Simulation summary

DFT-PBEsol run on auricupride (AuCu3), at 8 GPa finished: bulk modulus = 215 GPa; vs experimental value: AuCu3 (Pm-3m) at ambient pressure: bulk modulus 152 GPa
DFT-PBEsol run on HfMoC (space group P3m1) finished: bulk modulus = 222 GPa
TPSS run on GaAlPSb (space group Pmm2) finished: bulk modulus = 62 GPa
PET-OMAD-S (machine-learned potential) run on tetragonal AgInS2 finished: bulk modulus = 61 GPa; vs experimental value: bulk modulus 54.1 GPa (chalcopyrite)
DFT-PBEsol run on TiNbC2 (space group I41/amd) finished: bulk modulus = 297 GPa
DFT (LDA) run on GaB2N2P (space group I-4m2) finished: bulk modulus = 225 GPa
MACE-MPA-0 (machine-learned potential) run on Ni3SnIn2 (space group P-6m2) finished: bulk modulus = 95 GPa
DFT-PBEsol run on anatase HfO2 (space group I41/amd) (remark: doubtful) finished: bulk modulus = 197 GPa; vs experimental value: HfO2 (PbCl2 type, Pnma): bulk modulus 340 GPa
PET-OMAD-S (machine-learned potential) run on BeZnS2 (space group P-4m2) finished: bulk modulus = 84 GPa
DFT-PBE run on Co2P (space group Fm-3m) finished: bulk modulus = 222 GPa
DFT-r2SCAN run on VWN2 (space group Imm2) finished: bulk modulus = 379 GPa
DFT-PBEsol run on AlBNAs (space group R3m), -2% equibiaxial strain in (0001) finished: bulk modulus = 173 GPa
DFT-PBEsol run on In4P3N (space group P-43m) finished: bulk modulus = 77 GPa
DFT-PBEsol run on Sn4TeSe3 (space group Pm-3m) finished: bulk modulus = 55 GPa
PET-OMAD-S (machine-learned potential) run on ZrIn3N4 (space group Pm-3m) finished: bulk modulus = 174 GPa
DFT-PBEsol run on cubic BAs, -1.6% equibiaxial strain in (111) finished: bulk modulus = 157 GPa; vs experimental value: unstrained BAs (cubic, F-43m): bulk modulus 148 GPa